Computed values

Q: What does HSE06 give for Fe substituting for Ca (site 1 of 2) in Ca3V2O8 (space group C2/m) (1 in 12) (remark: doubtful: the cell's symmetry or starting geometry may have kept it from a lower structure)?
A: The computed widest DOS gap near the Fermi level EF is 3.075 eV and the computed HOMO-LUMO gap is 3.075 eV.
Measurements on undoped Ca3V2O8 (R3c) find an optical gap of 3.5 eV (fundamental absorption boundary, optical absorption).

Q: What does r2SCAN+D3(BJ) give for rhombohedral HfSeH2 (space group R-3m, no. 166)?
A: The computed widest DOS gap near the Fermi level EF is 0.929 eV and the computed HOMO-LUMO gap is 0.929 eV.

Task: estimate the CAM-B3LYP result for trirutile VTa2O6 (remark: not the ground state).
Answer: computed widest DOS gap near the Fermi level EF 4.572 eV, computed HOMO-LUMO gap 4.572 eV and maximum spin magnetic moment on a single atom 2.401 μB

Task: estimate the HSE06 result for rhombohedral double perovskite TaBiBa2O6.
Answer: computed widest DOS gap near the Fermi level EF 3.621 eV and computed HOMO-LUMO gap 3.621 eV
Experimentally, TaBiBa2O6 (R-3) has a band gap of 3.2 eV (film, 40 nm, optical absorption).

Q: What does HSE06 give for neutral F at an interstitial site (F_i) in monoclinic AlIn3P3As (space group Cm, no. 8) (32-atom host supercell)?
A: The computed widest DOS gap near the Fermi level EF is 1.643 eV and the computed HOMO-LUMO gap is 0.000 eV.

Task: estimate the HSE06 result for tetragonal MnCs3Cl5 (space group I4/mcm, no. 140).
Answer: computed widest DOS gap near the Fermi level EF 5.554 eV, computed HOMO-LUMO gap 5.554 eV and maximum spin magnetic moment on a single atom 4.452 μB

Q: What does LDA give for a N-on-O substitution (N_O) in cubic LaK2O6I (space group Fm-3m, no. 225) (doped with 4.17% nitrogen)?
A: The computed widest DOS gap near the Fermi level EF is 1.290 eV and the computed HOMO-LUMO gap is 0.000 eV.

Task: estimate the r2SCAN+rVV10 result for Ca2Al2O5 (space group Ima2).
Answer: computed widest DOS gap near the Fermi level EF 4.306 eV and computed HOMO-LUMO gap 4.306 eV

Task: estimate the HSE06 result for a S-on-As substitution (S_As) (site 2 of 3) in orthorhombic Ga7P3As3Sb (space group Imm2, no. 44) (1/6 substitution).
Answer: computed widest DOS gap near the Fermi level EF 1.107 eV and computed HOMO-LUMO gap 0.000 eV

Task: estimate the HISS result for an Al-on-Ge substitution (Al_Ge) in a sheet of GeSe (doped with 6.25% aluminum).
Answer: computed widest DOS gap near the Fermi level EF 2.001 eV, computed HOMO-LUMO gap 2.001 eV, total spin moment per cell 1 μB and maximum spin magnetic moment on a single atom 0.251 μB

Task: estimate the evGW0@PBEsol result for MgAl2Se4 (space group P-42m).
Answer: computed widest DOS gap near the Fermi level EF 3.252 eV and computed HOMO-LUMO gap 3.252 eV

Q: What does LDA give for a Pt-on-Sn substitution (Pt_Sn) (6-fold site) in monoclinic Sn3O4 (space group P21/c, no. 14) (1/12 substitution)?
A: The computed widest DOS gap near the Fermi level EF is 1.184 eV and the computed HOMO-LUMO gap is 1.184 eV.
In the lab, Sn3O4 (P21/c) shows a band gap of 2.61 eV (nanostructure, diffuse reflectance).

Q: What does rSCAN give for the neutral Ca self-interstitial (Ca_i) in orthorhombic TiCa2O4 (space group Fddd, no. 70) (28-atom host supercell)?
A: The computed widest DOS gap near the Fermi level EF is 3.254 eV and the computed HOMO-LUMO gap is 0.618 eV.

Task: estimate the r2SCAN+D4 result for a neutral S-site vacancy (V_S) in orthorhombic ordered ZnS0.25Te0.75 (space group Amm2, no. 38) (32-atom host supercell).
Answer: computed widest DOS gap near the Fermi level EF 1.369 eV and computed HOMO-LUMO gap 1.369 eV

Q: What does r2SCAN+rVV10 give for monoclinic Al4In3P6As (space group Cm, no. 8)?
A: The computed widest DOS gap near the Fermi level EF is 1.759 eV and the computed HOMO-LUMO gap is 1.759 eV.

Q: What does HSE06 give for a N-on-O substitution (N_O) (5-fold site) in orthorhombic UNa2O4 (space group Pbam, no. 55) (doped with 12.5% nitrogen) (remark: doubtful)?
A: The computed widest DOS gap near the Fermi level EF is 1.612 eV and the total spin moment per cell is 0.991 μB.

Task: estimate the r2SCAN result for Cu substituting for Zn in LiNbO3-type ZnTiO3 (space group R3c) (1 in 8).
Answer: computed widest DOS gap near the Fermi level EF 1.339 eV and computed HOMO-LUMO gap 0.890 eV
Experiment gives undoped ZnTiO3 (R-3) a band gap of 3.1 eV.

Task: estimate the PBEsol result for a neutral Li-site vacancy (V_Li) in rhombohedral IrLiNa2Cl6 (space group R3, no. 146) (40-atom host supercell).
Answer: computed widest DOS gap near the Fermi level EF 2.197 eV and computed HOMO-LUMO gap 0.000 eV

Task: estimate the LDA+U result for a Ge-on-Zn substitution (Ge_Zn) (site 1 of 2) in α-V2Zn3O8 (1/6 substitution) (remark: doubtful).
Answer: computed widest DOS gap near the Fermi level EF 1.529 eV
Experimentally, undoped V2Zn3O8 (Cmce) has a band gap of 2.96 eV (powder, UV-vis absorption edge with integrating sphere).

Q: What does HSE06 give for Te substituting for Cl in Sr3SiCl2 (space group C2/m) (1 in 10)?
A: The computed widest DOS gap near the Fermi level EF is 0.353 eV and the computed HOMO-LUMO gap is 0.000 eV.

Task: estimate the HSE06 result for a Cd-on-Zn substitution (Cd_Zn) in cubic ZnMnIn2F6 (space group Fm-3m, no. 225) (1/4 substitution) (remark: doubtful: the cells may differ in a second way, such as a distortion that only some of them made, so their differences needn't come from the stated change).
Answer: computed widest DOS gap near the Fermi level EF 3.476 eV and computed HOMO-LUMO gap 3.476 eV

Task: estimate the DD-r2SCANH result for a neutral Al-on-P antisite (site 2 of 3) in Ga5Al3P3As5 (space group P3m1) (48-atom cell) (remark: doubtful: the moment doesn't fit the electron count, so bands are partly filled on this k-mesh).
Answer: computed widest DOS gap near the Fermi level EF 0.561 eV, computed HOMO-LUMO gap 0.000 eV, total spin moment per cell 1 μB and maximum spin magnetic moment on a single atom 0.126 μB

Task: estimate the SOGGA11 result for triclinic Ag3Rb3SbSe8 (space group P1, no. 1) (near configuration).
Answer: computed widest DOS gap near the Fermi level EF 0.475 eV and computed HOMO-LUMO gap 0.475 eV

Q: What does RS-DDH give for huntite Mg3CaC4O12?
A: The computed widest DOS gap near the Fermi level EF is 9.077 eV and the computed HOMO-LUMO gap is 9.077 eV.

Q: What does vdW-DF2 give for 2H-MoS2 (space group P63/mmc, no. 194)?
A: The computed widest DOS gap near the Fermi level EF is 0.897 eV and the computed HOMO-LUMO gap is 0.897 eV.

Q: What does SCAN0 give for monoclinic NbTaO5 (space group C2, no. 5)?
A: The computed widest DOS gap near the Fermi level EF is 5.321 eV and the computed HOMO-LUMO gap is 5.321 eV.

Task: estimate the PBEsol result for Al substituting for In in Ba2AuInO4 (space group P4/mmm) (1 in 4).
Answer: computed widest DOS gap near the Fermi level EF 1.822 eV and computed HOMO-LUMO gap 1.822 eV

Q: What does PBE0-1/3 give for Cd substituting for Zn in Lu2ZnO4 (space group C2/m) (1 in 4)?
A: The computed widest DOS gap near the Fermi level EF is 5.527 eV and the computed HOMO-LUMO gap is 5.527 eV.

Q: What does HSE06 give for Na substituting for Si in orthorhombic BeSiN2 (space group Pna21) (1 in 8)?
A: The computed widest DOS gap near the Fermi level EF is 4.097 eV, the computed HOMO-LUMO gap is 0.627 eV, the total spin moment per cell is 3 μB and the maximum spin magnetic moment on a single atom is 0.550 μB.

Task: estimate the LDA result for HfNH (space group F-43m).
Answer: computed widest DOS gap near the Fermi level EF 1.915 eV and computed HOMO-LUMO gap 1.915 eV

Q: What does PBEsol give for a neutral Ba interstitial in Ba2ZnN2 (space group I4/mmm) (25-atom cell)?
A: The computed widest DOS gap near the Fermi level EF is 0.277 eV and the computed HOMO-LUMO gap is 0.000 eV.

Task: estimate the B1WC result for a neutral O vacancy (next to 4 Ga) in MgZnGa4O8 (space group R3m) (28-atom cell).
Answer: computed widest DOS gap near the Fermi level EF 1.679 eV and computed HOMO-LUMO gap 1.679 eV
When undoped Zn0.5Mg0.5Ga2O4 (alloy, spinel, Fd-3m) is measured, the optical gap is 4.75 eV (single crystal, 298 K, direct, from α² extrapolation, optical absorption).